Computed values

Experiment gives Bi2Se3 (R-3m) a = 4.133, c = 28.62 Å (paraguanajuatite, synthetic). At the HSE06+D3 level, rhombohedral Bi₂Se₃ (space group R3̄m, #166) shows a unit-cell parameter a of 4.091 angstrom and a cell parameter along the c axis of 28.201 angstrom. Experiment gives CaMgSi (Pnma) a band gap of 0.26 eV (photoemission). At the OFR2 level, orthorhombic CaMgSi (space group Pnma, #62) shows a calculated electronic band gap of 0.00 eV. Experiment gives RbCuZrS3 (Cmcm) a band gap of 1.44 eV (diffuse reflectance). At the an optimally tuned hybrid with spin-orbit coupling level, orthorhombic RbCuZrS₃ (space group Cmcm, #63) (geometry optimized with r2SCAN) shows a calculated electronic band gap of 1.84 eV. According to DFT (LDA), EuCdGeSe4 (space group Ama2) (remark: in its own antiferromagnetic order) has a net magnetic moment μ of 0.00 μB/atom.